* zinc-blende CdTe in F-43m, at 1 GPa: DFT (PBE) harmonic mean of the directional hole effective masses 0.148 m₀; vs expt.: CdTe (zincblende, F-43m) at ambient pressure: hole mass 0.75 m_e (300 K)
* ScAlGaN3 in P3m1: DFT (PBEsol) harmonic mean of the directional hole effective masses 0.692 m₀, Voigt–Reuss–Hill shear modulus 144.0 GPa, isotropic Young's modulus in the Voigt–Reuss–Hill (VRH) scheme 357.9 GPa, elastic constant C11 471.0 GPa, elastic constant C12 131.4 GPa
* bismuth oxyselenide (Bi2O2Se) in I4/mmm, +2.25% (001) biaxial strain, out-of-plane dimension fixed: DFT (PBE) (remark: doubtful: the gap is so narrow that the bands may be inverted) harmonic mean of the directional hole effective masses 0.494 m₀; vs expt.: unstrained Bi2O2Se (I4/mmm): hole mass 2.41 m_e (single crystal, longitudinal, ARPES)
* AlBAs2 in P-4m2, +2% (001) biaxial strain, out-of-plane dimension fixed: WC harmonic mean of the directional hole effective masses 0.204 m₀
* NaCl-type strontium sulfide, [001]–[110] shear strain: +1.5%: DFT (PBE) harmonic mean of the directional hole effective masses 0.523 m₀, E(ε) − E(0) 0.525 meV per atom, shearing stress (τ) 0.402 GPa
* Ca2MgC3N6 in C2/m: DFT (LDA) harmonic mean of the directional hole effective masses 0.926 m₀, formation energy referenced to the R-3m phases of CaCN2 and MgCN2 10.96 meV per atom
* KLuS2 in R-3m: DFT (PBE) harmonic mean of the directional hole effective masses 0.510 m₀
* yttrium thiophosphate (YPS4) in I-4, with the lattice vectors of InPS4: DFT (r2SCAN) harmonic mean of the directional hole effective masses 1.588 m₀